Computed values

compound, space group, case, functional, remark, result, experimental value
SrPbPCl, -, sheet, PBE0@PBE, -, calculated band gap 2.75 eV, -
Ge2N2O, Cmc21, -1.2% biaxial strain in the (100) plane, PBEsol, -, calculated band gap 2.70 eV, -
BiNb2Ge2Sb, P4mm, +1.6% biaxial strain in the (100) plane, PBEsol, -, calculated band gap 0.00 eV, -
orthorhombic ordered Zr0.5Ti0.5O2, "Cmmm, no. 65", -, PET-OMAD-S (machine-learned potential), without LO-TO splitting, highest zone-center phonon frequency 772 cm⁻¹, "Zr0.5Ti0.5O2 (alloy, Pbcn): highest zone-centre phonon = 799 cm⁻¹ (Raman spectroscopy)"
monoclinic Na3VS2O9, "P21/m, no. 11", -, PBE+U, -, formation energy -2.16 eV per atom, -
orthorhombic Ti3Mn3InSb, "Amm2, no. 38", -, LDA, doubtful, density of states within about 0.2 eV of the Fermi level 0.958 states/eV per atom; spin polarisation near the Fermi level -9.22 %; largest spin moment on one atom 2.206 μB, -
orthorhombic ordered Mg0.5Zn0.5O, "Cmmm, no. 65", +0.8% biaxial strain in the (001) plane, r2SCAN, -, volume 12.4 Å³ per atom, -
orthorhombic VTa2NbC4, "Pmm2, no. 25", -, r2SCAN+rVV10, "doubtful: the average over energy may be far from the value at the Fermi level itself, and can even change the other way", density of states within about 0.2 eV of the Fermi level 0.398 states/eV per atom, -
VTiC2, P-6m2, -, PBEsol, -, formation energy -0.61 eV per atom, -
monoclinic Ni2InSb, "P21, no. 4", at 8 GPa, PBE, -, density of states within about 0.2 eV of the Fermi level 0.450 states/eV per atom, -
rhombohedral ordered Si0.5Sn0.5, "R-3m, no. 166", -, r2SCAN, -, transverse speed of sound in a polycrystal 2.503 km/s; elastic Debye temperature 276.6 K, -
AlBAs2, -, sheet, PBE, -, ionization potential 5.13 eV, -
tetragonal PbSnNb2O6, "P4/mmm, no. 123", "+2.4% biaxial strain in the (100) plane, other dimensions held", LAK, -, density of states within about 0.2 eV of the Fermi level 0.437 states/eV per atom, -
W4Ti, R-3m, -, PET-OMAD-S (machine-learned potential), -, volume 15.6 Å³ per atom, -
tetragonal CrN, "I4/mmm, no. 139", "-2.4% uniaxial strain along [110], other dimensions held", SevenNet-l3i5 (machine-learned potential), -, "energy relative to the unstrained cell 3.159 meV/atom; uniaxial stress, positive in tension -5.026 GPa", -
trigonal ordered W0.75Mo0.25S0.5Se1.5, "P3m1, no. 156", +1.6% biaxial strain in the (0001) plane, LDA, doubtful: the gap is so narrow that the bands may be inverted, mean electron effective mass 0.66 electron masses, -
trigonal Ga2AlPAs2, "P3m1, no. 156", -, LDA, -, mean electron effective mass 0.06 electron masses, -
orthorhombic TiTaSiGe, "Pmmm, no. 47", -, TPSS, -, density of states within about 0.2 eV of the Fermi level 0.467 states/eV per atom, -
trigonal Sn2CGe, "P3m1, no. 156", -, PBEsol, -, density of states within about 0.4 eV of the Fermi level 0.197 states/eV per atom, -
AgMn3O2F6, P21/c, -, PBE+U, -, volume 13.1 Å³ per atom, -
monoclinic ZrSnSi2O8, "Pm, no. 6", -, rigid-ion Morse (force field), -, volume 10.4 Å³ per atom, -
monoclinic GaB3N4, "C2/m, no. 12", -, r2SCAN+D3(BJ), -, mean electron effective mass 0.69 electron masses, -
YScTaNbO8, P2, -3.6% uniaxial strain along [001], PBEsol, -, volume 11.8 Å³ per atom, -
cubic Ba2SnPbO6, "Fm-3m, no. 225", -2% biaxial strain in the (001) plane, PET-MAD-S 1.6+D3(BJ) (machine-learned potential), -, volume 14.4 Å³ per atom, -